HISS predicts that α-elemental boron (-2.4% equibiaxial strain in (0001)) has a calculated E_g^dir of 2.154 eV. Measurements on B (amorphous) find a smallest direct gap of 1.38 eV (film, from spectral dependence of imaginary permittivity, optical constants).
PBEsol gives YLaO₄ in P1 (+1.5% equibiaxial strain in (010)) a volume of 14.1 Å³ per atom.
GAM predicts that MoPtNi2 in I4/mmm has a volume of 13.2 Å³ per atom.
GW (G₀W₀@r2SCAN) gives BaSiN2 in I-42d a calculated E_g^dir of 3.618 eV. When BaSiN2 (Cmce) is measured, the optical gap is 4.1 eV (roughly, at an unstated temperature).
HSE12+SOC gives In₄NSb₃ in Amm2 a volume of 29.0 Å³ per atom.
r2SCAN gives Sr₄Te₃ in R3̄m (under 1.5 GPa) a volume of 39.4 Å³ per atom.
PET-OMat-S (machine-learned potential) predicts that GaIn₂Sb₃ in P3m1 has a formation enthalpy of -0.10 eV per atom.
r2SCAN predicts that Y2Si in R-3m has a density of electronic states g(E) within roughly 0.2 eV on either side of the Fermi level of 0.914 states/eV per atom and a Fermi velocity averaged over the Fermi surface of 2.653 10⁵ m/s.